r²SCAN+D3(BJ)-ATM gives ScInO3 (space group R3c, rhombohedral) an average volume per atom of 12.2 Å³/atom.

PET-OMat-S (machine-learned potential) predicts that ordered Hf0.375Ti0.625N (space group P2/m, monoclinic) (+3% biaxial strain in the (001) plane) has an average volume per atom of 10.9 Å³/atom.

In experiments on unstrained MgSnN2 (alloy, Fm-3m), the band gap is 2.3 eV. DFT (PBE) predicts that MgSnN2 (space group P3m1) (on the lattice of MgGeN2) has a calculated direct band gap of 0.204 eV.

In experiments on AlN (P63mc), the volume is 10.43 Å³/atom (diffraction). PBE+D3 predicts that AlN (space group F-43m, cubic) has an average volume per atom of 10.5 Å³/atom.

DFT (PBEsol) gives Sn5Te4 (space group I4/mmm, tetragonal) (remark: doubtful: it relaxed to a cell whose proportions differ from the given one's by over 8%; without LO-TO splitting) a highest Γ-point phonon frequency of 120 cm⁻¹.

PET-MAD-S 1.6 (machine-learned potential) gives CsLiPb2Cl6 (space group P4/mmm, tetragonal) an average volume per atom of 36.0 Å³/atom.

DFT (PBE) predicts that an atomically thin sheet of ordered Sb2S1.5Se1.5 (+2% biaxial strain in its plane) (remark: doubtful) has a z_max − z_min of the atomic positions of 6.467 Å and a longest center-to-vertex distance in the Sb coordination polyhedron of 3.152 Å.

rev-vdW-DF2 predicts that ordered W0.5Mo0.5O3 (space group P2_1/m, monoclinic) (+1% biaxial strain in the (001) plane) has a cell length a of 3.878 Å, a unit cell dimension b of 3.776 Å, a length of lattice vector c of 13.99 Å, a mass per unit volume of 6.091 g cm⁻³, an average nearest-neighbor distance ⟨dNN⟩ of 1.790 Å and a shortest bond length from W to its first coordination sphere of 1.708 Å.

DFT (PBEsol) gives trigonal Te (space group P3221) a lowest zone-centre optic mode frequency (negative when imaginary) of 80.23 cm⁻¹.

DFT (r2SCAN) gives RhCo (space group R-3m, rhombohedral) a net magnetic moment μ of 1.41 Bohr magnetons per atom.

DFT (PBE) gives Ti2Co3Pt3 (space group P6_3/mmc, hexagonal) a formation energy per atom of -0.56 eV/atom.

DFT (PBEsol) predicts that Li4NCl (space group R-3m, rhombohedral) (-1% biaxial strain in the (0001) plane) has an average volume per atom of 12.1 Å³/atom.